According to BEEF-vdW, Cs2AgSbCl6 double perovskite (space group Fm-3m) has a lattice constant a of 10.991 Å. Experiment gives Cs2AgSbCl6 (Fm-3m) a = 10.713 Å (powder X-ray diffraction). At the HSEsol level, RhSi (space group P2<sub>1</sub>/c, No. 14) shows a formation energy of -1.08 eV per atom. When RhSi (P213) is measured, the formation enthalpy is -122.17 kJ/mol. At the r²SCAN level, alpha-Ta5Si3 (space group I4/mcm) shows a cohesive energy of 7.35 eV per atom. At the G0W0 from PBE level, Ba3InS4Cl (space group I4/mcm) (on the r2SCAN+rVV10 structure) shows a calculated band gap of 4.28 eV. At the r2SCANh level, EuCdGeSe<sub>4</sub> (space group Ama2, No. 40) shows a formation energy of -1.07 eV per atom. According to HSE06, Ba2GdNbO6 (space group I4/m) has a calculated band gap of 4.59 eV. According to r2SCAN+rVV10, harmonic, 1T-ZrSe<sub>2</sub> (space group P-3m1, No. 164) has a highest phonon at Γ with LO-TO splitting of 264 cm⁻¹. At the PBEsol level, CsYCdSe<sub>3</sub> (space group Cmcm, No. 63) shows a volume of 30.6 Å³ per atom. When it is measured, the volume is 30.91 Å³/atom (153 K, diffraction). According to HSEsol, orthorhombic ZnGeN<sub>2</sub> (space group Pna2<sub>1</sub>, No. 33) has a lattice constant a of 5.411 Å, a lattice constant b of 6.382 Å and a lattice constant c of 5.145 Å. In the lab, it shows a = 5.45 Å (powder, neutron diffraction, on the paper's own axes). At the PBE level, L12 Mn<sub>3</sub>Ir (space group Pm-3m, No. 221) shows a spin moment of Mn of 2.67 μB. Experimentally, Mn3Ir (Pm-3m) has an ordered moment of 2.6 μB (L12 (AuCu3 type), for Mn). According to rev-vdW-DF2, hcp Zn has a lattice constant a of 2.597 Å and a lattice constant c of 5.186 Å. When it is measured, a = 2.66, c = 4.94 Å (hexagonal). At the RPA level, C54-TiSi<sub>2</sub> (on the r2SCAN structure) shows a cohesive energy of 4.97 eV per atom. According to LAK, δ′-LiAl<sub>3</sub> (space group Pm-3m, No. 221) has an isotropic shear modulus of 54.9 GPa, an isotropic Young's modulus of 133 GPa, an isotropic Poisson's ratio of 0.212, an elastic constant C11 of 162 GPa, an elastic constant C12 of 34.9 GPa and an elastic constant C13 of 34.9 GPa. According to revPBE, orthorhombic ZnSiN2 (space group Pna21) has a lattice constant a of 5.308 Å, a lattice constant b of 6.344 Å and a lattice constant c of 5.095 Å. In the lab, it shows a = 5.246, b = 6.28, c = 5.022 Å (powder XRD, on the paper's own axes). According to optB88-vdW, Ga<sub>2</sub>Sn<sub>2</sub>S<sub>5</sub> (space group Pna2<sub>1</sub>, No. 33) has a volume of 24.1 Å³ per atom. In experiments on it, the volume is 23.33 Å³/atom (diffraction). According to PBE0, rock salt BaO has an electronic permittivity of 3.65. As measured, BaO (Fm-3m) has an electronic permittivity of 3.83. At the rVV10 level, Dy<sub>4</sub>GaSbS<sub>9</sub> (space group Aea2, No. 41) shows a lattice constant a of 13.623 Å, a lattice constant b of 13.958 Å and a lattice constant c of 14.158 Å. Experiment gives it a = 13.476, b = 13.81, c = 14.011 Å (293 K, diffraction, on the paper's own axes). At the r2SCAN+D3 level, PdTe2 (space group P-3m1) shows a lattice constant a of 4.047 Å and a lattice constant c of 5.143 Å. When it is measured, a = 4.037, c = 5.132 Å (merenskyite). According to r2SCAN+D4, ScOs<sub>2</sub> (space group P6<sub>3</sub>/mmc, No. 194) has a volume of 16.4 Å³ per atom. According to G0W0 from HSE06, CsSmGeSe<sub>4</sub> (space group P2<sub>1</sub>2<sub>1</sub>2<sub>1</sub>, No. 19) (on the r2SCAN+rVV10 structure) (remark: 4f levels left out) has a calculated band gap of 3.35 eV. When CsSmGeSe4 (P212121) is measured, the band gap is 2.2 eV. At the vdW-DF3-opt2 level, β-MnS shows a volume of 19.9 Å³ per atom. Experimentally, it has a volume of 21.95 Å³/atom (diffraction). According to optB86b-vdW, rock salt LaS (remark: without LO-TO splitting) has a highest zone-center phonon frequency of 265 cm⁻¹. According to r²SCAN, CrCl<sub>3</sub> (space group C2/m, No. 12) has a calculated least direct gap of 2.54 eV. When it is measured, the optical gap is 3.1 eV (monoclinic layered, optical transmission). According to MS2, TlGaTe<sub>2</sub> (space group I4/mcm, No. 140) has a volume of 30.1 Å³ per atom. Experiment gives it a volume of 30.48 Å³/atom (diffraction).